Calculations on SnGe$_3$S$_4$ (space group Pm) (-1.2% equibiaxial strain in (001)) with r2SCAN+rVV10 (remark: without LO-TO splitting) yield an ω$_{max}$(Γ) of 327 cm-1.
With DFT-r2SCAN, we obtain for AlAgZr$_2$ (space group P4/mmm) (+1% uniaxial strain parallel to [110]) (remark: without LO-TO splitting) an ω$_{max}$(Γ) of 301 cm-1.
Calculations on Au2AgIn2Sn (space group P-4m2) (-2.25% biaxial strain in the (001) plane) with DFT-PBEsol (remark: without LO-TO splitting) yield an ω$_{max}$(Γ) of 158 cm-1.
With PBE0, we obtain for delafossite InCuO$_2$ (strained +1.2% in shear between [0001] and [1-100]) (remark: without LO-TO splitting) an ω$_{max}$(Γ) of 678 cm-1. In the lab, unstrained InCuO2 (3-layer polytype, R-3m) shows a highest zone-centre phonon of 678 cm⁻¹ (powder, Raman).
Calculations on B2 GaCo (space group Pm-3m) (+2% uniaxial strain parallel to [001]) with DFT (LDA) (remark: without LO-TO splitting) yield an ω$_{max}$(Γ) of 254 cm-1.
With SG4, we obtain for LiCuTe (space group F-43m) (remark: without LO-TO splitting) an ω$_{max}$(Γ) of 321 cm-1.
Calculations on Sn$_2$Al$_2$Se$_3$S (space group Fmm2) (-4.5% uniaxial strain parallel to [010]) with DFT-r2SCAN (remark: without LO-TO splitting) yield an ω$_{max}$(Γ) of 449 cm-1.
Calculations on ThLi$_2$Br$_6$ (space group P-31m) with BEEF-vdW (remark: without LO-TO splitting) yield an ω$_{max}$(Γ) of 184 cm-1.
With DFT-HSE06, we obtain for Ga$_2$AgZr (space group P4/mmm) (at 6 gigapascals) (remark: without LO-TO splitting) an ω$_{max}$(Γ) of 241 cm-1.
Calculations on Nb4C2PS (space group P-6m2) with DFT-PBEsol (remark: without LO-TO splitting) yield an ω$_{max}$(Γ) of 639 cm-1.
Calculations on ZnPd$_3$ (space group Pm-3m) with DFT-r2SCAN (remark: without LO-TO splitting) yield an ω$_{max}$(Γ) of 221 cm-1.
With SevenNet-l3i5 (machine-learned potential), we obtain for RuZn2Ge (space group P63/mmc) (remark: doubtful: it relaxed to a cell whose proportions differ from the given one's by over 8%; without LO-TO splitting) an ω$_{max}$(Γ) of 218 cm-1.
Calculations on Pb4SSe2Te (space group R3m) (at 2 GPa) with SevenNet-0 (machine-learned potential) (remark: without LO-TO splitting) yield an ω$_{max}$(Γ) of 190 cm-1.
Calculations on MgLi$_2$SiSe$_3$S (space group P1) (lattice fixed to that of Li$_2$MgGeSe$_3$S) with DFT-r2SCAN (remark: without LO-TO splitting) yield an ω$_{max}$(Γ) of 478 cm-1.
With r2SCAN+D3(BJ), we obtain for CaOBr (space group C2/m) (remark: without LO-TO splitting) an ω$_{max}$(Γ) of 879 cm-1.
Calculations on Lu$_2$MgSiO$_6$ (space group R-3) with r2SCAN+D3(BJ) (remark: without LO-TO splitting) yield an ω$_{max}$(Γ) of 795 cm-1.